Calculated properties

crystal & symmetry & case & method & remark & result & measured \\
\hline
LiPdTl2 intermetallic & Fm-3m & - & anisotropic Eliashberg theory in PBEsol & - & superconducting transition temperature from anisotropic Eliashberg theory 1.0 K & - \\
strontium tin selenide Sr2SnSe4 & Ama2 & temperature: 300 & Boltzmann equation in r2SCAN+rVV10 & - & BTE-calculated mean phonon thermal conductivity κph at 300 K using the r²SCAN functional 0.53 W m-1 K-1 & - \\
Ta6GaSn intermetallic & Pm-3 & - & r²SCAN & - & theoretical density 14.77 g/cm^3; decomposition energy (negative if stable) 84 meV per atom; cohesive energy (E_coh) 6.82 eV per atom; D(EF) 1.47 per eV per atom & - \\
ordered BaCd0.5Zn0.5 & Fm-3m & - & r2SCAN+rVV10 & - & magnetization M 0.00 μB per atom & - \\
NaCuHfSe3 & Cmcm & - & r²SCAN & - & magnetization M 0.00 μB per atom & - \\
GaAl4GeSb4 & I-4 & - & PBEsol, Reuss's bound at 300 K & - & bulk modulus in the Reuss approximation at 300 K calculated with the PBEsol functional 52.7 GPa & - \\
Nb2CSe2 & R-3m & - & r2SCAN+rVV10 & - & magnetization M 0.00 μB per atom & - \\
lithium indium fluoride LiIn4F5 & I4/m & - & r²SCAN & - & calculated energy gap 0.98 eV & - \\
strontium scandium sulfide SrSc2S4 & Pnma & temperature: 300 & r²SCAN & - & LTC in the direction of easiest heat flow at 300 K from the phonon Boltzmann equation at the r2SCAN level 5.85 W m-1 K-1; average lattice thermal conductivity κL at 300 K without isotope scattering (Boltzmann transport equation, r2SCAN) 3.79 W m-1 K-1; proportion of heat-carrying phonon scattering due to four-phonon interactions in an r2SCAN BTE calculation at 300 K 5 %; phonon mean free path at which the normalized cumulative κL reaches 0.5 (BTE with r2SCAN, T = 300 K) 22.4 nm & - \\
radium strontium chloride Ra2SrCl6 & P-6 & - & r2SCAN+rVV10 & - & magnetization M 0.00 μB per atom & - \\
lithium hydride & P6_3/mmc & temperature: 600, bands: hse06, carriers: holes, doping: 20 & strained cells' stresses (r2SCAN) & - & AMSET input longitudinal modulus 85 GPa & - \\
magnesium palladium silicide MgPd2Si & Fm-3m & - & r²SCAN & - & hyperbolic bandwidth 0.00 eV; CIELAB chroma C*ab 40; color coordinate L* 68; CIELAB a* 29; CIELAB b* 27; smallest eigenvalue of the plasma frequency tensor 7.50 eV & - \\
LiMgPS4 & I-4 & - & PBEsol & - & theoretical density 2.02 g/cm^3 & - \\
antiperovskite Sr3SnO & Pm-3m & - & HSE06 with spin-orbit coupling & - & HSE06+SOC band gap 0.05 eV; signed inversion gap at the HSE06 level (positive if normal, negative if inverted) 0.05 eV; topological gap (HSE06) 0.00 eV & - \\
SrMg4Zn & Cmcm & - & r²SCAN & - & V/N 25.3 Å3/atom & - \\
As4O7 & R-3m & gap: G0W0 & the Bethe-Salpeter equation (on r2SCAN's bands) & - & Bethe-Salpeter binding energy Eb of the first singlet exciton 1.412 eV; first bright exciton energy above S1 0.000 meV; offset above S1 of the lowest singlet exciton that is not optically dark 0.000 meV; total oscillator strength density of the lowest-lying bright exciton 0.20 per nm³; oscillator strength of the first bright exciton along its strongest polarization direction 0.3 per nm³; E(S1) − E(T1) 423.3 meV & - \\
Cr2Se2ICl & Pmm2 & - & HSE06 & - & calculated minimum direct band gap 1.00 eV & - \\
BaSi2O5 & Pnma & - & r²SCAN & - & V/N 15.1 Å3/atom & volume 15.05 Å³/atom (diffraction) \\
barium scandium vanadium oxide Ba2ScVO6 & Fm-3m & - & HSE06 & - & calculated energy gap 2.70 eV & - \\
rubidium scandium sulfide RbScS2 & R-3m & - & r²SCAN & - & high-frequency dielectric constant 5.11; lowest optical phonon frequency 87 cm⁻¹; highest optical phonon frequency for q → 0 including the nonanalytic term 369 cm⁻¹; highest principal index of refraction 2.36; largest principal component of the Born dynamical charge on scandium 4.37 e & - \\
tungsten thiotetrabromide & I4 & - & HSE06 with spin-orbit coupling & - & offset of the smallest direct gap above the band gap from the HSE06 hybrid functional with spin-orbit interaction 0.08 eV; valley splitting Δv of the valence band edge at the HSE06 level 63 meV & - \\
LiPdBe2 intermetallic & Fm-3m & - & isotropic Eliashberg theory in PBEsol & - & isotropic Migdal–Eliashberg critical temperature 3.5 K & - \\
ScNb3S8 & P-3m1 & - & r²SCAN & - & magnetization M 0.00 μB per atom & - \\
L12 yttrium trialuminide & - & - & PBEsol & - & logarithmic average phonon frequency ω_log 24.0 meV; electron–phonon coupling constant times mean square phonon energy 179 meV² & - \\
RhSn intermetallic & P-62m & no spin & r²SCAN & - & E_f -0.49 eV per atom & - \\
zirconia & P2_1/m & - & r2SCAN+rVV10 & - & bulk modulus B 170 GPa & ZrO2 (phase not stated): bulk modulus 212 GPa \\
Th3RhAl5 intermetallic & P-62m & - & PBEsol & - & minimum eigenvalue of the electron-phonon resistivity tensor ρe-ph at 300 K 28.39 uOhm cm; resistivity anisotropy ρ_max/ρ_min 1.62; phonon-limited electrical resistivity at 77 K from the Ziman formula 6.31 uOhm cm; phonon-limited temperature coefficient of resistivity α (300 K) 0.36 % per K; Drude scattering time τ at 300 K 16.3 fs; PBEsol plasma energy 2.81 eV & - \\
aluminum oxyhydroxide & Pmn2_1 & - & r2SCAN, for one domain at 0 K & - & absolute c-axis piezoelectric strain coefficient d33 4.9 pC/N & - \\
thallium(I) orthoborate & P6_3/m & - & HSE06 & - & calculated minimum direct band gap 2.28 eV & - \\
potassium chromium tin sulfide KCrSnS4 & Pm & - & r2SCAN+rVV10 & or more & mh* along the heaviest direction 50 m0 & - \\
GaGeS & R-3m & - & a calculation of effective masses (r2SCAN on HSE06+D3's structure, without spin-orbit coupling) & or more & mh* along the heaviest direction 50 m0 & - \\
potassium silver antimonide K2AgSb & Cmcm & - & HSE06 & - & calculated minimum direct band gap 1.94 eV; theoretical density 3.65 g/cm^3; decomposition energy (negative if stable) -33 meV per atom & - \\